{"compound": "HfSSe", "space_group": "P2_1/m, no. 11", "method": "DFT-HSE06", "computed band gap [eV]": 1.24}
{"compound": "KGdIr2S6", "space_group": "P4/mmm", "method": "PET-OMat-S (machine-learned potential)", "shear modulus (Hill average) [GPa]": 29.47, "Young's modulus (Hill average) [GPa]": 80.26, "elastic constant C11 [GPa]": 134.4, "elastic constant C12 [GPa]": 68.27, "elastic constant C13 [GPa]": 74.18, "elastic constant C33 [GPa]": 180.0}
{"compound": "SrPtSb", "space_group": "P-6m2, no. 187", "system": "+1.5% biaxial strain in (0001), no Poisson relaxation", "method": "DFT-PBEsol", "mean distance to the nearest neighbour [Å]": 2.913, "shortest distance from Pt to its first shell of neighbours [Å]": 2.643, "longest distance from Pt to its first shell of neighbours [Å]": 2.643}
{"compound": "tantalum phosphide", "space_group": "I4_1md, no. 109", "system": "-2.4% axial strain in the [100] direction", "measured": "unstrained TaP (I41md): highest zone-centre phonon 411 cm⁻¹ (single crystal, Raman at room temperature)", "method": "DFT (LDA)", "remark": "without LO-TO splitting", "highest zone-center phonon frequency [cm-1]": 417}
{"compound": "Sc2LaAlO6", "space_group": "R3, no. 146", "method": "SCAN", "computed smallest direct gap [eV]": 4.859}
{"compound": "Fe6GaSi", "space_group": "P4/mmm, no. 123", "system": "at 10 gigapascals", "method": "DFT-PBEsol", "volume [Å³/atom]": 11.0}
{"compound": "3R-cuprous aluminate", "measured": "volume 10.04 Å³/atom (diffraction)", "method": "DFT-PBE", "volume [Å³/atom]": 10.3}
{"compound": "Ga2TeSe", "space_group": "R3m, no. 160", "system": "-3.6% biaxial strain in (0001), no Poisson relaxation", "measured": "GaTe0.5Se0.5 (alloy, monoclinic, C2/m): band gap 1.8 eV (nanostructure, photoluminescence)", "method": "rev-vdW-DF2", "computed smallest direct gap [eV]": 0.752}